## Au3SnP7 (space group P21/m), at 600 K
r2SCAN meta-GGA results
lattice thermal conductivity (κ_l) along [100]: 0.68 W/(m K)
b-axis lattice thermal conductivity: 0.76 W/(m K)
lattice thermal conductivity along the c axis: 0.70 W/(m K)

## AgMgGaF6 (silver magnesium gallium fluoride) (space group P-31c), at 300 K
r2SCAN meta-GGA results
lattice thermal conductivity: 1.9 W/(m K)
lattice contribution to thermal conductivity in the isotopically pure limit: 1.9 W/(m K)
lattice thermal conductivity at a grain size of 100 nm: 1.7 W/(m K)
phonon thermal diffusivity D_ph: 0.75 mm²/s
constant-volume volumetric heat capacity ρc_v: 2.59 MJ/(m³ K)
C_v-weighted anharmonic phonon linewidth as % of frequency: 3.4

## zincblende InP, at 300 K
r²SCAN+rVV10 results
lattice thermal conductivity: 72 W/(m K)
lattice contribution to thermal conductivity in the isotopically pure limit: 72 W/(m K)
lattice thermal conductivity at a grain size of 100 nm: 15 W/(m K)
phonon thermal diffusivity D_ph: 49 mm²/s
constant-volume volumetric heat capacity ρc_v: 1.47 MJ/(m³ K)
C_v-weighted anharmonic phonon linewidth as % of frequency: 0.28
measured: thermal conductivity = 68 W/(m K) (300 K, handbook value)

## CsKNaSb (cesium potassium sodium antimonide) (space group P-3m1), at 300 K
r²SCAN+rVV10 results
lattice thermal conductivity: 0.73 W/(m K)
lattice contribution to thermal conductivity in the isotopically pure limit: 0.73 W/(m K)
lattice thermal conductivity at a grain size of 100 nm: 0.58 W/(m K)
phonon thermal diffusivity D_ph: 0.73 mm²/s
constant-volume volumetric heat capacity ρc_v: 1.00 MJ/(m³ K)
C_v-weighted anharmonic phonon linewidth as % of frequency: 3.5

## V2O5 (vanadium oxide) (space group Pnma), at 300 K
r²SCAN+rVV10 results
lattice thermal conductivity: 4.0 W/(m K)
lattice contribution to thermal conductivity in the isotopically pure limit: 4.0 W/(m K)
lattice thermal conductivity at a grain size of 100 nm: 3.2 W/(m K)
phonon thermal diffusivity D_ph: 1.7 mm²/s
constant-volume volumetric heat capacity ρc_v: 2.37 MJ/(m³ K)
C_v-weighted anharmonic phonon linewidth as % of frequency: 2.5
measured: V2O5 (Pmmn): thermal conductivity = 4.4 W/(m K) (298 K)

## CoMnAlO4 (cobalt manganese aluminum oxide) (space group P4_122), at 300 K
r²SCAN+U results
lattice thermal conductivity (κ_l) along [100]: 16 W/(m K)
b-axis lattice thermal conductivity: 16 W/(m K)
lattice thermal conductivity along the c axis: 15 W/(m K)

## Mg30CdZnO32 (magnesium cadmium zinc oxide) (space group P4/mmm), at 600 K
r2SCAN meta-GGA results
lattice thermal conductivity: 11 W/(m K)
lattice contribution to thermal conductivity in the isotopically pure limit: 11 W/(m K)
lattice thermal conductivity at a grain size of 100 nm: 6.6 W/(m K)
phonon thermal diffusivity D_ph: 2.6 mm²/s
constant-volume volumetric heat capacity ρc_v: 4.06 MJ/(m³ K)
C_v-weighted anharmonic phonon linewidth as % of frequency: 2.5

## LiCaVF6 (space group P312), at 300 K
r²SCAN+U results
lattice thermal conductivity (κ_l) along [100]: 3.2 W/(m K)
b-axis lattice thermal conductivity: 3.2 W/(m K)
lattice thermal conductivity along the c axis: 3.6 W/(m K)

## InGa2F9 (indium gallium fluoride) (space group P321), at 300 K
r2SCAN meta-GGA results
lattice thermal conductivity: 4.0 W/(m K)
lattice contribution to thermal conductivity in the isotopically pure limit: 4.0 W/(m K)
lattice thermal conductivity at a grain size of 100 nm: 3.1 W/(m K)
phonon thermal diffusivity D_ph: 1.5 mm²/s
constant-volume volumetric heat capacity ρc_v: 2.70 MJ/(m³ K)
C_v-weighted anharmonic phonon linewidth as % of frequency: 2.9

## scheelite-type CrSrO4, at 300 K
r2SCAN meta-GGA results
lattice thermal conductivity (κ_l) along [100]: 2.9 W/(m K)
b-axis lattice thermal conductivity: 2.9 W/(m K)
lattice thermal conductivity along the c axis: 2.1 W/(m K)

## Ga(IO3)3 (space group P63), at 600 K
r2SCAN meta-GGA results
lattice thermal conductivity: 1.1 W/(m K)
lattice contribution to thermal conductivity in the isotopically pure limit: 1.1 W/(m K)
lattice thermal conductivity at a grain size of 100 nm: 1.0 W/(m K)
phonon thermal diffusivity D_ph: 0.43 mm²/s
constant-volume volumetric heat capacity ρc_v: 2.59 MJ/(m³ K)
C_v-weighted anharmonic phonon linewidth as % of frequency: 5.4

## graphite (C) (space group P63/mmc), at 300 K
r²SCAN+rVV10 results
lattice thermal conductivity (κ_l) along [100]: 1700 W/(m K)
b-axis lattice thermal conductivity: 1700 W/(m K)
lattice thermal conductivity along the c axis: 9.4 W/(m K)
measured: thermal conductivity = 2000 W/(m K) (graphite, in the basal plane, 298 K, HOPG), thermal conductivity = 5.7 W/(m K) (graphite, along c, 300 K, pyrolytic graphite)